Mg5PdAl [P4/mmm] by r2SCAN => resistivity at 300 K 7.0 μΩ cm
L12 Pt3Ag [Pm-3m], +0.8% equibiaxial strain in (001) by EAM (force field) => volume 15.1 Å³ per atom [measured: unstrained Pt3Ag (Pm-3m): volume 14.83 Å³/atom (diffraction)]
K4Pt2S2TeSe [Cm] by HSE06 => volume 27.4 Å³ per atom
Cr7Ir [I4/mmm] by r2SCAN+rVV10 (remark: doubtful) => volume 13.1 Å³ per atom
TlGeI3 [R-3] by HSE06 (remark: without LO-TO splitting) => top optical phonon 173 cm⁻¹
B-Ta2O5, -0.5% equibiaxial strain in (001) by PBEsol => volume 11.9 Å³ per atom [measured: unstrained Ta2O5 (Pmmm): volume 12.73 Å³/atom (diffraction)]
InAl2NP2 [Imm2] by r2SCAN => lowest optical phonon at the zone centre (negative if imaginary) 125.9 cm⁻¹, mean lattice thermal conductivity at 300 K 29.73 W/(m K), mean lattice thermal conductivity at 300 K with a single isotope of each element 29.80 W/(m K)
HfSeH2 [R3m] by HSE06 => mean electron mass 0.30 electron masses
ZrNbAs [I4/mmm], -0.8% biaxial strain in the (001) plane by PBEsol => density of states within about 0.2 eV of the Fermi level 0.533 states/eV per atom, mean in-plane stress, positive in tension -2.322 GPa
NiZrF6 [R-3] by EV93 => largest spin moment on one atom 1.755 μB
V3Re [Fm-3m] by PBEsol => bulk modulus 256 GPa
HfPd3 [Pm-3m] by MACE-MPA-0 (machine-learned potential) => highest zone-centre vibration of the computed cell 213.2 cm⁻¹
In3Ga2P4As [Imm2], -0.5% equibiaxial strain in (001) by r2SCAN (remark: without LO-TO splitting) => top optical phonon 354 cm⁻¹
HgGeS [P3m1], -1.2% equibiaxial strain in (0001) by rVV10 => volume 26.2 Å³ per atom
LuScAs2O8 [I-4m2] by HSE06 (remark: without LO-TO splitting) => top optical phonon 932 cm⁻¹
Ba2Sr2Cd4Si3Ge [I4mm] by HSE06 => calculated band gap 0.00 eV
Au2Ag8InSb [C2/m], under 2.5 GPa by r2SCAN+D3(BJ) => volume 17.5 Å³ per atom
Ra2MgSeO6 [Fm-3m] by PET-MAD-S 1.6 (machine-learned potential) => volume 13.1 Å³ per atom
HfMoB4 [Immm] by HSE06 => volume 9.2 Å³ per atom
ordered Ge0.5Si2.5N4 [F-43m], [111] axis strained uniaxially by -1.6% by PBEsol => lowest optical phonon at the zone centre (negative if imaginary) 284.1 cm⁻¹, mean lattice thermal conductivity at 300 K 88.05 W/(m K), lattice thermal conductivity across the c axis at 300 K 86.93 W/(m K), lattice thermal conductivity along the c axis at 300 K 90.29 W/(m K), mean lattice thermal conductivity at 300 K with a single isotope of each element 94.40 W/(m K)
LiYAuTl [F-43m] by PBEsol => energy of formation -0.57 eV per atom
ZnHgTeSe [Cm] by LDA => volume 27.7 Å³ per atom
MgHg2Zn2S5 [I-4m2] by vdW-DF-C09 => hole mass (harmonic mean over directions) 0.341 m_e
Li2BaBiP [I4mm] by PET-OMat-S (machine-learned potential) => energy of formation -0.70 eV per atom
Al4P2AsSb [R3m], +3% equibiaxial strain in (0001) by r2SCAN => lowest optical phonon at the zone centre (negative if imaginary) 57.78 cm⁻¹, mean lattice thermal conductivity at 300 K 27.11 W/(m K), lattice thermal conductivity across the c axis at 300 K 34.22 W/(m K), mean lattice thermal conductivity at 300 K with a single isotope of each element 27.35 W/(m K)
Y2Zn6In [P-3m1] by r2SCAN => volume 18.6 Å³ per atom
Ti2PtCuIn2 [P-6m2] by rSCAN => density of states within about 0.2 eV of the Fermi level 0.756 states/eV per atom
InSn [Fddd] by WC => density of states within about 0.4 eV of the Fermi level 0.500 states/eV per atom
V4C2AsSe [P-6m2] by PBEsol => volume 11.7 Å³ per atom
InAl4NAs4 [Imm2] by r2SCAN => mean electron mass 0.12 electron masses
CrGe [P213], +1% equibiaxial strain in (001) by HISS => net moment 1.96 μB per atom
SiC [P-6m2], +1% uniaxial deformation along [11-20], cell otherwise fixed by HSE06 => calculated band gap 2.55 eV [measured: unstrained SiC (4H polytype, P63mc): band gap 3.26 eV]